First-principles data

We ran HSE06 hybrid DFT on monoclinic Li2ScMnSe4 (P2/m) and found that its highest spin moment of any atom is 4.233 Bohr magnetons. We ran EAM (force field) on tetragonal ZrPd8 (I4/mmm) and found that its bulk modulus K is 152 GPa. When W3MoCu2Ga10 (P4/mmm) (on the lattice of W3MoCu2Al10) is calculated with DFT (PBEsol), the D(E) averaged from about 0.4 eV below to about 0.4 eV above EF is 0.253 states/eV per atom. We ran WC on trigonal CsScMnI6 (P312) (+3% biaxial strain in the (0001) plane, other dimensions held) and found that its highest spin moment of any atom is 4.423 Bohr magnetons. When Ru2AgCu4 (R3m) is calculated with SevenNet-0 (machine-learned potential), the bulk modulus K is 123 GPa. When LiLa2RuO6 (P21/c) (+2% uniaxial strain along [100]) is calculated with AM05, the net spin moment is 0.30 μB/atom. When orthorhombic C2H6IN (Pbca) is calculated with rVV10, the calculated bandgap energy is 1.74 eV. We ran DFT (PBEsol) on hexagonal NaZnP (P-6m2) and found that its cell volume per atom is 20.4 Å³/atom. We ran DD-r2SCANH on monoclinic C4H4FN3O (P2_1/c) (at 6 GPa) and found that its calculated lowest direct bandgap is 5.768 eV. We ran OFR2 on hexagonal UIr3B2 (P6/mmm) (+1.5% uniaxial strain along [0001]) and found that its calculated bandgap energy is 0.00 eV. Experiment gives unstrained UIr3B2 (phase not stated) a band gap of 0 eV (a metal, no gap). We ran SCAN on orthorhombic MnCr6Al6 (Immm) and found that its D(E) averaged from about 0.4 eV below to about 0.4 eV above EF is 0.650 states/eV per atom and its highest spin moment of any atom is 3.824 Bohr magnetons. When C20H17N3O3 (P1) (at 4 GPa) is calculated with r2SCAN+D3(BJ) (remark: doubtful: two programs disagree under rVV10), the effective mass of electrons is 4.82 m_e. When monoclinic C4H10Cl2N6O4Zn (P2_1/c) (at 4 GPa) is calculated with r2SCAN meta-GGA, the cell volume per atom is 9.0 Å³/atom. As measured, C4H10Cl2N6O4Zn (P21/c) at ambient pressure has a volume of 10.23 Å³/atom (diffraction). We ran r2SCAN meta-GGA on orthorhombic CdZn3SeTe3 (Amm2) and found that its density ρ is 5.572 g/cm3, its mean NN distance is 2.609 Å, its unit cell dimension a is 4.320 Å, its lattice parameter b is 8.668 Å, its lattice constant c is 12.26 Å and its Cd-site bond length averaged over the 4 nearest neighbours is 2.751 Å. When monoclinic gallium chloride (P2_1/c) (at 8 GPa) is calculated with DD-r2SCANH, the calculated lowest direct bandgap is 5.666 eV. We ran r2SCAN0 on rhombohedral rubidium tribromide (R-3m) (on the lattice of KBr3) and found that its calculated lowest direct bandgap is 4.586 eV. When monoclinic In2Ga3P5 (Cm) (on the lattice of In2Ga3As5) is calculated with HSE06 hybrid DFT, the calculated bandgap energy is 1.22 eV. Experiment gives Ga0.6In0.4P (alloy, F-43m) an optical gap of 1.85 eV (approximate, 3.5-4 nm film made by ion implantation on GaP(111), optical absorption). When ZrWGe (P4/nmm) is calculated with DFT-LDA, the D(E) averaged from about 0.2 eV below to about 0.2 eV above EF is 0.665 states/eV per atom. When triclinic C12H8Br2AgN4 (P-1) is calculated with N12 (remark: doubtful: a missing or small moment may come from starting with too little spin, or none), the D(E) averaged from about 0.4 eV below to about 0.4 eV above EF is 0.104 states/eV per atom. When hexagonal germanium(II) selenide (P6_3/mmc) (+1.2% biaxial strain in the (10-10) plane) is calculated with OFR2, the cell volume per atom is 22.0 Å³/atom. Experimentally, unstrained GeSe (Pnma) has a volume of 22.57 Å³/atom (diffraction). When GaAlPAs (P3m1) (+1.5% biaxial strain in the (0001) plane) is calculated with DD-PBE0, the calculated bandgap energy is 1.48 eV. We ran HSE06 hybrid DFT on orthorhombic MnFe3C4 (Pmm2) (on the lattice of MnFe3B4) (remark: doubtful: a control may not isolate what it is meant to, or may not be quite as described) and found that its D(E) averaged from about 0.2 eV below to about 0.2 eV above EF is 0.300 states/eV per atom, its spin polarisation of the electronic states near the Fermi level is 36.54 % and its highest spin moment of any atom is 2.901 Bohr magnetons. We ran rVV10 on C6H11NSe5 (P1) and found that its lowest q = 0 optical phonon frequency ν_opt (minus sign if imaginary) is 30.52 cm⁻¹. When tetragonal CrFe2Co (I-4m2) is calculated with optB86b-vdW (remark: doubtful: it includes the strain energy of another functional's geometry), the enthalpy of formation is 0.04 eV/atom. When C10H5ClS3 (P-1) is calculated with HSE06+D3, the calculated bandgap energy is 2.07 eV. We ran DFT (PBEsol) on Ba2Pd6SiAs (R-3m) and found that its lowest q = 0 optical phonon frequency ν_opt (minus sign if imaginary) is 47.23 cm⁻¹. When Sc3SnO2 (P63/mmc) is calculated with r2SCAN meta-GGA, the density ρ is 5.376 g/cm3, the mean NN distance is 2.372 Å, the unit cell dimension a is 3.219 Å, the lattice constant c is 19.67 Å and the O-site bond length averaged over the 6 nearest neighbours is 2.254 Å. We ran r2SCAN meta-GGA on CaMn2O5 (Pmmn) (remark: not the ground state) and found that its density ρ is 4.580 g/cm3, its mean NN distance is 1.890 Å, its unit cell dimension a is 3.729 Å, its lattice parameter b is 11.61 Å, its lattice constant c is 3.852 Å and its mean first-shell distance at the Mn site is 1.751 Å. We ran r2SCAN-L on Mg2CuInS4 (I-42m) (remark: doubtful) and found that its directionally averaged hole effective mass (harmonic mean) is 0.871 m_e. We ran HSE06 hybrid DFT on EuCuBi (P63/mmc) (remark: doubtful: it includes the strain energy of another functional's geometry) and found that its enthalpy of formation is -0.67 eV/atom. We ran HSE06 hybrid DFT on orthorhombic TiV2W (Immm) (-2% biaxial strain in the (100) plane) and found that its calculated bandgap energy is 0.00 eV. We ran DFT (PBEsol) on Hf5N4 (R-3m) and found that its enthalpy of formation is -1.74 eV/atom.